Simulation summary

[PET-MAD, Reuss's bound at 300 K, on a structure that the potential relaxed and DFT didn't] rock-salt RbF (Fm-3m): bulk modulus = 24 GPa; vs experiment: bulk modulus = 26.3 GPa (rocksalt, 298 K, isothermal, from compiled compressibilities)
[DFT (PBEsol)] trigonal barium nickel tantalate (P-3m1) (remark: in its own antiferromagnetic order): magnetization M = 0.00 μB per atom
[vdW-DF-cx] ordoñezite (zinc antimonate): average volume per atom = 11.5 Å^3/atom; vs experiment: volume = 11.19 Å³/atom (diffraction)
[optB86b-vdW] monoclinic MnCoNiLi3O6 (C2) (remark: without LO-TO splitting): maximum zone-center phonon frequency (no LO-TO splitting) = 577 1/cm
[r2SCAN+rVV10] cubic SnCoTi (F-43m): E_form = -0.30 eV atom⁻¹
[BEEF-vdW] perovskite potassium nickel trifluoride: unit-cell parameter a = 4.111 Å; vs experiment: a = 4.013 Å (perovskite, 298 K, X-ray powder diffraction)
[optB86b-vdW] monoclinic InCdCsTe3 (C2/c): unit-cell parameter a = 12.595 Å, cell length b = 12.594 Å, lattice parameter c = 24.599 Å, β = 97.38 degrees
[PET-MAD, Reuss's bound at 300 K, on a structure that the potential relaxed and DFT didn't] scheelite-type lithium lutetium fluoride: bulk modulus = 80 GPa; vs experiment: bulk modulus = 85 GPa (scheelite, 298 K, Birch-Murnaghan fit, synchrotron powder XRD)
[DFT-LDA] tolbachite (copper(II) chloride): magnetization M = 0.00 μB per atom
[DD-r2SCANH with spin-orbit coupling] hexagonal calcium zinc oxysulfide (P63mc), on the r2SCAN structure: theoretical smallest direct band-gap energy Eg,dir = 4.90 eV; vs experiment: band gap = 3.7 eV (hexagonal)
[vdW-DF3-opt2] orthorhombic neodymium scandate (Pnma): elastic stiffness c33 = 282 GPa, elastic stiffness c44 = 86.9 GPa, elastic stiffness c66 = 103 GPa
[revPBE+D3] cubic NiSc (Pm-3m): average volume per atom = 15.0 Å^3/atom; vs experiment: volume = 15.94 Å³/atom (diffraction)